Computed values

When LiSrBr3 (space group Pnma, No. 62) is calculated with r2SCAN+rVV10, the atomic volume is 26.6 Å^3/atom.
We ran HSE06 on Ti2GeO6 (space group C2, No. 5) and found that its atomic volume is 13.6 Å^3/atom.
When Ni4FeO5 (space group C2/m, No. 12) is calculated with r2SCAN+U, the atomic volume is 9.3 Å^3/atom.
We ran HSE06 on TlCaBiF6 (space group P-6, No. 174) and found that its atomic volume is 14.8 Å^3/atom.
In experiments on Li2CrCl4 (C2/c), the volume is 20.39 Å³/atom (diffraction). We ran r2SCAN+U on Li2CrCl4 (space group Cmmm, No. 65) and found that its atomic volume is 19.9 Å^3/atom.
When Nb5Se4 (space group I4/m, No. 87) is calculated with r2SCAN+rVV10, the atomic volume is 18.7 Å^3/atom.
We ran PBE on Mn4NiPt3 (space group P4/mmm) and found that its atomic volume is 13.9 Å^3/atom.
We ran PBE on Fe2Zn (space group Fd-3m, No. 227) and found that its atomic volume is 12.6 Å^3/atom.
When KTl3Br4 (space group Pm-3m, No. 221) is calculated with r2SCAN+rVV10, the atomic volume is 35.7 Å^3/atom.
When Ta2W5Ni2 (space group I4/mmm) is calculated with r²SCAN, the atomic volume is 15.2 Å^3/atom.
As measured, NiSbS (P213) has a volume of 16.95 Å³/atom (diffraction). We ran PBE on NiSbS (space group P213, No. 198) and found that its atomic volume is 17.6 Å^3/atom.
When AcPt (space group Pnma, No. 62) is calculated with PBE, the atomic volume is 28.1 Å^3/atom.
When KFe2F5 (space group I4/mmm, No. 139) is calculated with r2SCAN+U, the atomic volume is 18.9 Å^3/atom.
We ran r²SCAN on CaHg2 (space group P6/mmm, No. 191) and found that its atomic volume is 25.1 Å^3/atom.
We ran r2SCANh on SnAs2O7 (space group P21/c) and found that its atomic volume is 17.0 Å^3/atom.
We ran r²SCAN on Pd2BeZn (space group P4/mmm, No. 123) and found that its atomic volume is 12.6 Å^3/atom.
When MgTeO3 (space group R-3, No. 148) is calculated with PBE, the atomic volume is 17.6 Å^3/atom.
We ran r2SCAN+rVV10 on LiCo(CN2)2 (space group C2/c) and found that its atomic volume is 9.2 Å^3/atom.
As measured, CeNi2Zn (P63/mmc) has a volume of 15.09 Å³/atom (293 K, diffraction). When CeNi2Zn (space group R-3m, No. 166) is calculated with r²SCAN, the atomic volume is 15.3 Å^3/atom.
When NiMnF4 (space group P2, No. 3) is calculated with r2SCAN+U, the atomic volume is 12.0 Å^3/atom.
When Pt2MnGa (space group I4/mmm) is calculated with r²SCAN, the atomic volume is 14.6 Å^3/atom.
When RbCeTe2 (R-3m) is measured, the volume is 39.57 Å³/atom (diffraction). We ran PBE on RbCeTe2 (space group R-3m, No. 166) and found that its atomic volume is 41.0 Å^3/atom.
We ran r²SCAN on PdTh2O5 (space group C2/m, No. 12) and found that its atomic volume is 14.3 Å^3/atom.
Measurements on CoO (Fm-3m) find a volume of 9.71 Å³/atom (diffraction). We ran r2SCAN+U on CoO (space group P42/mmc, No. 131) and found that its atomic volume is 11.9 Å^3/atom.
We ran r²SCAN on K3HoS3 (space group C2/m, No. 12) and found that its atomic volume is 33.0 Å^3/atom.
When K2UTcO6 (space group P-6m2, No. 187) is calculated with r²SCAN, the atomic volume is 15.4 Å^3/atom.
We ran r2SCAN+rVV10 on LaCdS2I (space group R-3m, No. 166) and found that its atomic volume is 32.4 Å^3/atom.
In experiments on La2MgTiO6 (P21/c), the volume is 12.10 Å³/atom (diffraction). We ran HSE06 on La2MgTiO6 (space group I4/m, No. 87) and found that its atomic volume is 12.0 Å^3/atom.
As measured, KAuO2 (Pmmm) has a volume of 15.75 Å³/atom (diffraction). When KAuO2 (space group Cmcm, No. 63) is calculated with PBE, the atomic volume is 20.6 Å^3/atom.
When Ta2Fe3Si (space group P63/mmc, No. 194) is calculated with r²SCAN, the atomic volume is 13.2 Å^3/atom.
We ran r2SCAN+U on La2ZnFeO6 (space group P21/c) and found that its atomic volume is 12.1 Å^3/atom.
We ran r2SCAN+rVV10 on Pd(OH)2 (space group P-3m1, No. 164) and found that its atomic volume is 8.8 Å^3/atom.